First-principles data

PBEsol run on BeNiSi (Pnma, no. 62) finished: average volume per atom = 10.2 Å3/atom
full matrix elements in PBEsol, on HSE06's bands run on Ge3Si (P-4m2, no. 115) finished: full-matrix-element hole mobility = 1800 cm2/V·s
the Boltzmann equation for a metal (on r2SCAN's electron-phonon coupling, with PBEsol's spin-orbit correction) run on Pd5Ag3Au4 (P-4m2), spin-orbit: if heavy finished: resistivity due to phonon scattering at 300 K, calculated with the r2SCAN functional and any correction for spin-orbit interaction = 3.83 micro-ohm cm, minimum over directions of the phonon-limited resistivity ρ at 300 K (r2SCAN, with SOC correction if any) = 3.37 micro-ohm cm, resistivity anisotropy ρ_max/ρ_min (r2SCAN, with any spin-orbit correction) = 1.55, r2SCAN electron mean free path at 300 K, including any spin-orbit correction = 60.6 nm, Drude scattering time τ at 300 K = 73.4 fs, r2SCAN square-wire resistivity ρ (w = 8 nm, T = 300 K, any SOC correction included) = 36.3 micro-ohm cm
harmonic phonons in HSE06 (as a correction to r2SCAN's) run on Be3SiO5 (P-1, no. 2) finished: highest Γ-point phonon frequency without LO-TO splitting (HSE06) = 1128 cm^-1, lowest HSE06 optical phonon frequency at Γ (negative if imaginary) = 140 cm^-1, lowest phonon frequency at cell-doubling wavevectors (HSE06, negative if imaginary) = 62 cm^-1, HSE06 phonon cutoff frequency ω_max = 1188 cm^-1
G0W0@r2SCAN run on MoNb (Pm-3m, no. 221) finished: G0W0 quasiparticle lifetime of electrons 2 eV above the Fermi level = 16.1 fs, inelastic mean free path (IMFP) of 2 eV electrons from G₀W₀ = 10.1 nm, inelastic mean free path (IMFP) of 5 eV electrons from G₀W₀ = 1.3 nm, τh at 2 eV (G₀W₀) = 5.7 fs, inelastic mean free path (IMFP) of 2 eV holes from G₀W₀ = 2.2 nm
r2SCAN run on Ti2HfN2 (Immm, no. 71) finished: ΔEf = -1.68 eV atom⁻¹
r2SCAN+rVV10 run on PbSr10RbSb9 (Iba2, no. 45) finished: magnetic moment per atom = 0.00 Bohr magnetons per atom
r2SCAN+rVV10 run on Tc3Y2Si (P63/mmc, no. 194) finished: ΔEf = -0.39 eV atom⁻¹
r2SCAN+rVV10 run on VCu3SeS3 (R3m, no. 160), temperature: 300, grain: 50 finished: r2SCAN Boltzmann-transport lattice thermal conductivity κl along the best-conducting direction at 300 K = 11.58 W/(m·K), isotope-pure κph at T = 300 K, averaged over directions (BTE, r2SCAN) = 11.00 W/(m·K), four-phonon scattering rate of heat-carrying phonons normalized to their total rate at 300 K (Boltzmann equation, r2SCAN functional) = 14.4 %, κ-weighted median phonon MFP (r2SCAN, BTE, 300 K) = 145.3 nm, r2SCAN phonon thermal conductivity in the a direction at 300 K from Boltzmann transport theory = 10.33 W/(m·K), κL along b at 300 K (r2SCAN, phonon BTE) = 10.33 W/(m·K)
r2SCAN+rVV10 run on PdBa4As2 (021) (Cc, no. 9) finished: surface energy = 0.66 J/m^2
TASK run on Al2GaAs3 (P63mc, no. 186) finished: calculated band-gap energy = 2.16 eV
r2SCAN run on HgPd4Pm (F-43m, no. 216) finished: percentage of the positive CTE contribution offset by negative-Grüneisen modes at 300 K (r2SCAN) = 1 %, direction-averaged CLTE at 300 K (full QHA with r2SCAN) = 14.8 ×10⁻⁶ K⁻¹
r2SCAN run on Be2Zr2C3 (R-3m, no. 166) finished: bulk modulus = 221 GPa
r2SCAN+rVV10 run on scheelite-type HfGeO4 finished: average volume per atom = 10.3 Å3/atom [measured: volume = 10.34 Å³/atom (diffraction)]
Boltzmann equation in PET-MAD, on a structure that the potential relaxed and DFT didn't run on VK3O4 (Pnma, no. 62), temperature: 300 finished: phonon ⟨Γ/ω⟩ at 300 K (MLIP, BTE) = 13.20 %
r2SCAN run on Ir2MnSe4 (Fd-3m, no. 227) finished: shear modulus μ = 39 GPa, modulus of elasticity = 102 GPa